Simulation summary

Au₅Ag₂ (space group R3̄m), (0001) biaxial strain, ε = +0.75% by PET-OMAD-S (machine-learned potential) => volume 16.9 Å3/atom
GaAlO₃ (space group R3), (0001) biaxial strain, ε = +0.75% by PBE => volume 9.9 Å3/atom
CaFeSi (space group P6₃/mmc) by PBE => volume 19.5 Å3/atom
Ga₂AlAs₃ (space group Imm2) by PET-OMAD-S (machine-learned potential) => volume 22.8 Å3/atom
Nb₂CrSi₆ (space group C222) by WC => volume 13.6 Å3/atom
Ga6PAs5 (space group P3m1) by GFN1-xTB (tight binding) => volume 23.7 Å3/atom
vysotskite (palladium(II) sulfide) (space group P4₂/m) by r²SCAN => volume 17.4 Å3/atom [observed: volume 17.07 Å³/atom (diffraction)]
Pd₃Rh₃SbBi₅ (space group Cm), [010] axis strained uniaxially by +2.4% by MACE-MPA-0 (machine-learned potential) => volume 22.1 Å3/atom
NaPb (space group Pm3̄m) by r²SCAN => volume 27.2 Å3/atom [observed: NaPb (I41/acd): volume 31.04 Å³/atom (diffraction)]
cubic rubidium magnesium trifluoride by PBE+D3(BJ) => volume 13.8 Å3/atom
Pb₂SnTiO₆ (space group R3m) by PBE => volume 13.7 Å3/atom
Na2YTe2F (space group Cmmm) by SevenNet-0 (machine-learned potential) => volume 29.3 Å3/atom
CoNiPAs (space group Pmm2), under 8 GPa by PBEsol => volume 12.2 Å3/atom
CrO3 (space group Ama2), -3.6% biaxial strain in the (001) plane by r²SCAN+rVV10 => volume 13.1 Å3/atom [observed: unstrained CrO3 (Ama2): volume 14.71 Å³/atom (diffraction)]
CdZn₂S₃ (space group P3m1), (0001) biaxial strain, ε = -1.6% by PET-OMat-S (machine-learned potential) => volume 21.6 Å3/atom
lanthanum scandium oxide (LaScO₃) (space group P3m1) by PBEsol => volume 13.4 Å3/atom [observed: LaScO3 (Pnma): volume 13.31 Å³/atom (diffraction)]
anti-Ruddlesden-Popper Ca₄P₂O by PET-OMAD-S (machine-learned potential) => volume 21.1 Å3/atom
InAlZnO₄ (space group R3m), (0001) biaxial strain, ε = +2% by PBE => volume 11.9 Å3/atom
TaCo (space group Pm3̄m) by PBEsol => volume 13.9 Å3/atom
Al₄Se₃S (space group P3m1) by LDA => volume 23.2 Å3/atom
AgTe (space group P6₃mc) by MACE-MPA-0 (machine-learned potential) => volume 32.4 Å3/atom [observed: AgTe (Pnma): volume 25.74 Å³/atom (diffraction)]
Ba3BPO3 (space group P63/mmc), +2% biaxial strain in the (0001) plane by r²SCAN => volume 22.9 Å3/atom [observed: unstrained Ba3BPO3 (P63/mmc): volume 22.13 Å³/atom (diffraction)]
wurtzite InAs (space group P63mc) by PBE+D3(BJ) => volume 29.0 Å3/atom [observed: InAs (F-43m): volume 27.79 Å³/atom (diffraction)]
Sc₂GaN₃ (space group P3̄m1) by PET-OMat-S+D3(BJ) (machine-learned potential) => volume 10.7 Å3/atom
LN-type zinc tin trioxide, [112̄0] axis strained uniaxially by +2% by MACE-MPA-0 (machine-learned potential) => volume 11.8 Å3/atom
ZrSeTe (space group P6₃mc) by optB88-vdW => volume 29.2 Å3/atom
Ge₃Sn (space group P4̄m2) by GFN1-xTB (tight binding) => volume 26.1 Å3/atom
petedunnite (CaZnSi₂O₆) (space group C2/c) by rigid-ion Morse (force field) => volume 11.1 Å3/atom [observed: volume 11.10 Å³/atom (298 K, diffraction)]
SnSi₂Ge₃ (space group I4̄m2) by PET-OMAD-S (machine-learned potential) => volume 23.4 Å3/atom
GeSi₇C₄ (space group P3m1) by rev-vdW-DF2 => volume 13.0 Å3/atom
MnFe2Ni9 (space group Cmmm), at 6 GPa by MACE-MPA-0 (machine-learned potential) => volume 10.9 Å3/atom
alpha-cristobalite SiO2 (space group P41212), +1% uniaxial strain along [110] by PBEsol => volume 15.1 Å3/atom [observed: unstrained SiO2 (P41212): volume 14.27 Å³/atom (296 K, diffraction)]